Calculated properties

r2SCAN meta-GGA gives MgNaAgSnS$_4$ (I-4, #82) (remark: doubtful) a hole mass (harmonic mean over directions) of 2.358 m_e.
DFT-LDA gives ZrNi2Cu (I4/mmm) a volume of 12.7 Å³ per atom.
DFT (PBEsol) gives CuSnBi (P6$_3$mc, #186) (pressurized to 4 GPa) (remark: without LO-TO splitting) a highest zone-center phonon frequency of 188 cm⁻¹.
vdW-DF3-opt2 predicts that Ir3Si (I4/mcm) has a density of states within about 0.4 eV of the Fermi level of 0.610 states/eV per atom.
PET-OMAD-S (machine-learned potential) gives AlB2-type HfB$_2$ a volume of 9.8 Å³ per atom. In the lab, HfB2 (P6/mmm) shows a volume of 9.90 Å³/atom (diffraction).
rVV10 gives Zr$_2$VZn (P4/mmm, #123) a calculated band gap of 0.00 eV.
r2SCAN meta-GGA gives ScPtCuIn (F-43m) (on the lattice of ScPtPdIn) (remark: without LO-TO splitting) a highest zone-center phonon frequency of 213 cm⁻¹.
HSE06 hybrid DFT predicts that InGa2P2Sb (Cm) has a volume of 24.7 Å³ per atom.
r2SCAN meta-GGA gives HfNb$_4$ (R-3m, #166) a density of states within about 0.2 eV of the Fermi level of 1.356 states/eV per atom.
PET-OMAD-S (machine-learned potential) gives B$_3$GaAlSb$_5$ (R3m, #160) a formation energy of 0.32 eV per atom.
r2SCAN meta-GGA gives Y4SbP2Se (P2/m) (remark: without LO-TO splitting) a highest zone-center phonon frequency of 296 cm⁻¹.
HSE06 hybrid DFT predicts that Sr$_2$MnO$_2$F$_2$ (I4/mmm, #139) (remark: not the ground state) has a bulk modulus of 104 GPa.